Simulation summary

With r2SCAN+D3(BJ)-ATM, we obtain for C6HF5O (Cc, #9) a volume of 11.1 Å³ per atom. Measurements on it find a volume of 12.02 Å³/atom (292 K, diffraction).
Calculations on Au2AlGaSSe3 (P1) with PBEsol yield a volume of 22.7 Å³ per atom.
With HSE06, we obtain for SnZn2Cu4GeSe8 (C2, #5) (remark: doubtful: the cell may not be fully relaxed) a volume of 22.8 Å³ per atom.
With PET-OMat-S (machine-learned potential), we obtain for Ir2Cd2RbKCl12 (C2, #5) (+1% strain applied along the [100] axis) a volume of 30.3 Å³ per atom.
Calculations on MoTa3N2 (P3m1, #156) with AM05 yield a volume of 12.9 Å³ per atom.
Calculations on Si3GeC4 (Cm, #8) (Cm ordering, 42% unlike pairs) with PBEsol yield a volume of 10.7 Å³ per atom.
Calculations on Sb2Te3 (R-3c, #167) with B1WC yield a volume of 34.3 Å³ per atom. In experiments on Sb2Te3 (R-3m), the volume is 31.97 Å³/atom (302 K, diffraction).
Calculations on CdCu2GeS4 (Pmn21, #31) (at 12 GPa) with r²SCAN yield a volume of 17.6 Å³ per atom. Experiment gives CdCu2GeS4 (Pmn21) at ambient pressure a volume of 19.85 Å³/atom (diffraction).
With PBEsol, we obtain for NiRuZr4 (P4/mmm, #123) a volume of 18.2 Å³ per atom.
With r²SCAN, we obtain for Ti2W3Si2C7 (R3m, #160) (-2% strain applied along the [0001] axis) a volume of 12.2 Å³ per atom.
Calculations on Sn8Si7C (R3m, #160) with BEEF-vdW yield a volume of 26.8 Å³ per atom.
With SevenNet-0 (machine-learned potential), we obtain for InGaPSb (P3m1) a volume of 28.2 Å³ per atom.
With optPBE-vdW, we obtain for Pd3CoFe2 (P2/m, #10) a volume of 13.8 Å³ per atom.
Calculations on HfZnO3 (R-3, #148) with WC yield a volume of 11.4 Å³ per atom.
Calculations on Sn3Ge5 (R3m, #160) with MACE-MPA-0 (machine-learned potential) yield a volume of 27.7 Å³ per atom.
With r²SCAN, we obtain for Sr4As2ClBr (P-1, #2) (P2/m ordered phase) a volume of 32.3 Å³ per atom.
With r²SCAN, we obtain for PtTi (C2/m) a volume of 15.6 Å³ per atom. Measurements on PtTi (Pm-3m) find a volume of 16.26 Å³/atom (diffraction).
Calculations on Ru3V5 (P4/mmm, #123) with r²SCAN yield a volume of 13.2 Å³ per atom.
With PET-OMat-S (machine-learned potential), we obtain for NiMo2W2 (P1, #1) ((001) in-plane biaxial strain of -1.5%) a volume of 15.0 Å³ per atom.
With PBEsol, we obtain for CuIrBa2O6 (I4/m, #87) ((100) in-plane biaxial strain of +2%) a volume of 13.4 Å³ per atom.
With HSE06, we obtain for Sn4Pd7NiHf4 (P-43m, #215) a volume of 17.4 Å³ per atom.
With r2SCAN+rVV10, we obtain for α-NiMoO4 (C2/m) a volume of 12.0 Å³ per atom.
With r²SCAN, we obtain for Co (R-3m, #166) a volume of 10.7 Å³ per atom. Experiment gives Co (Fm-3m) a volume of 11.17 Å³/atom (diffraction).
Calculations on chalcopyrite GaAgS2 (+2% strain applied along the [100] axis) with r²SCAN yield a volume of 21.6 Å³ per atom. In experiments on unstrained GaAgS2 (I-42d), the volume is 21.15 Å³/atom (diffraction).